Task: estimate the DFT-PBEsol result for inverse perovskite Ba3PbO in Pm-3m.
Answer: B0 40 GPa

Task: estimate the PBEsol+D3(BJ) result for wurtzite ZnTe in P6_3mc, No. 186.
Answer: B0 59 GPa
Experiment gives ZnTe (F-43m) a bulk modulus of 51 GPa.

Task: estimate the MACE-MPA-0 (machine-learned potential) result for RuCo2Si6 in P-3m1, No. 164.
Answer: B0 173 GPa

Q: What does PET-OMat-S (machine-learned potential) give for ZrV3N4 in Cmmm, No. 65 (remark: not the ground state)?
A: The B0 is 266 GPa.

Q: What does DFT-PBEsol give for NaSn2AsBr2 in P-6m2, No. 187?
A: The B0 is 33 GPa.

Q: What does PET-OMAD-S (machine-learned potential) give for AlIn2N3 in P-3m1, No. 164?
A: The B0 is 189 GPa.

Task: estimate the DFT-PBEsol result for CaCl2 in Fm-3m, No. 225.
Answer: B0 44 GPa

Task: estimate the MACE-MPA-0 (machine-learned potential) result for ScNbIr6B in F-43m, No. 216.
Answer: B0 299 GPa

Q: What does MACE-MPA-0 (machine-learned potential) give for LiZr2NiIn in Cmmm, No. 65?
A: The B0 is 55 GPa.

Q: What does PET-MAD-S 1.6 (machine-learned potential) give for Li2SrCdSb2 in Pmc2_1, No. 26?
A: The B0 is 27 GPa.

Task: estimate the PET-OMAD-S+D3(BJ) (machine-learned potential) result for InGaBN3 in Cm, No. 8.
Answer: B0 202 GPa

Task: estimate the PET-OMat-S (machine-learned potential) result for HgMg5Se2Te4 in P3m1.
Answer: B0 37 GPa

Q: What does Stillinger-Weber (force field) give for Hg3SSeTe in Imm2?
A: The B0 is 51 GPa.

Q: What does PET-OMAD-S (machine-learned potential) give for Ti2Pt2SiGe in P-4m2?
A: The B0 is 164 GPa.

Q: What does SevenNet-l3i5 (machine-learned potential) give for MoMn3O8 in P2/m, No. 10?
A: The B0 is 149 GPa.

Task: estimate the MACE-MPA-0 (machine-learned potential) result for Cs2TeCl6 in Fm-3m, No. 225.
Answer: B0 8 GPa

Q: What does PET-OMat-S (machine-learned potential) give for Ti2V2Si3Pd in Pm, No. 6?
A: The B0 is 152 GPa.

Task: estimate the SevenNet-l3i5 (machine-learned potential) result for Al4P3As in Amm2, No. 38.
Answer: B0 82 GPa

Q: What does DFT-PBEsol give for Mg2CdZnS4 in Cm, No. 8?
A: The B0 is 63 GPa.

Task: estimate the MACE-MPA-0+D3(BJ) (machine-learned potential) result for Y2Sc3GaN6 in Cm, No. 8.
Answer: B0 168 GPa

Q: What does GFN1-xTB (tight binding) give for HfSi5C6 in P3m1, No. 156?
A: The B0 is 176 GPa.

Task: estimate the GFN1-xTB (tight binding) result for TiMoS4 in P-6m2 (remark: doubtful: it relaxed to a cell whose proportions differ from the given one's by over 8%).
Answer: B0 54 GPa

Task: estimate the PET-MAD-S 1.6 (machine-learned potential) result for NbMoCu3Al3 in Pm.
Answer: B0 140 GPa

Q: What does PET-OMat-S (machine-learned potential) give for TaNbRu6 in P4/mmm, No. 123?
A: The B0 is 253 GPa.